crystal; symmetry; theory; volume [Å³ per atom]; lab value
MoSc3N4; #13; DFT-r2SCAN; 10.9; -
CrScCa3O6; #167; DFT-r2SCAN; 11.9; -
Tb2NiGa; Amm2; DFT-r2SCAN; 22.0; -
Tl2CN2; P-1; r2SCAN+rVV10; 19.7; -
NiTlS; #129; DFT-r2SCAN; 20.4; -
GaLa3; #221; DFT-PBEsol; 28.2; -
lead(IV) sulfide; #186; vdW-DF-cx; 23.2; -
Sc2O2S; P63/mmc; DFT-HSE06; 13.4; volume 13.43 Å³/atom (diffraction)
Cr2Nb2C3; #166; r2SCAN+rVV10; 11.2; -
Ga2Ag13; #2; DFT-r2SCAN; 17.1; -
SrTi2O5; Pnma; DFT-HSE06; 13.1; SrTi2O5 (Cmm2): volume 24.65 Å³/atom (diffraction)
Na2Cs2As; #166; r2SCAN+rVV10; 48.6; -
Sc4CSe3; #166; DFT-r2SCAN; 18.3; -
D022 TaPd3; I4/mmm; DFT (LDA); 14.6; volume 15.01 Å³/atom (diffraction)
RbMo3Te3; P63/m; DFT-r2SCAN; 28.7; -
Rh3BaGe2; #74; DFT-r2SCAN; 18.2; -
In3Rh7; #11; DFT-r2SCAN; 15.5; -
chalcopyrite BeSiAs2; -; DFT-r2SCAN; 18.9; -
ZnCu2Hf; #225; DFT-r2SCAN; 14.3; -
In6Ba11O3; #140; r2SCAN+rVV10; 32.9; -
La2SI2; #166; r2SCAN+rVV10; 34.0; -
VY3O6; #36; DFT-r2SCAN; 13.4; -
VFe2B4; Immm; DFT-r2SCAN; 8.0; -
Sr6MgHfB6O18; #148; DFT-r2SCAN; 12.2; -
Gd7TmMo12O48; Cm; DFT-r2SCAN; 17.2; -
Y2Ra2O5; #55; DFT-r2SCAN; 18.6; -
Rh7Y3Ge4; #12; DFT-r2SCAN; 16.8; -
W3Sn4CoCu24S32; #121; DFT-r2SCAN; 18.6; -
ZnTi2C; #194; DFT (LDA); 13.0; -
ZnCa4O5; #166; HSEsol; 12.5; -
Sc5Te2; Cmcm; DFT-PBEsol; 22.2; -
Mg3Tb; #225; DFT-r2SCAN; 24.4; volume 24.27 Å³/atom (diffraction)